| Compound | Symmetry | System | Method | a-axis length [angstrom] | Cell length b [angstrom] | c-axis length [angstrom] | Density ρ [g/cc] | Average nearest-neighbor distance ⟨d$_{NN}$⟩ [angstrom] | Smallest first-neighbour distance of oxygen [angstrom] | measured |
|---|---|---|---|---|---|---|---|---|---|---|
| C4H10N2O2 | Pnma | -0.8% biaxial strain in the (100) plane | HSE06+D3 | 9.437 | 9.181 | 7.749 | 1.169 | 1.110 | 1.261 | C4H10N2O2 (Pnma): a = 10.051, b = 9.213, c = 7.795 Å (293 K, diffraction, on the paper's own axes) |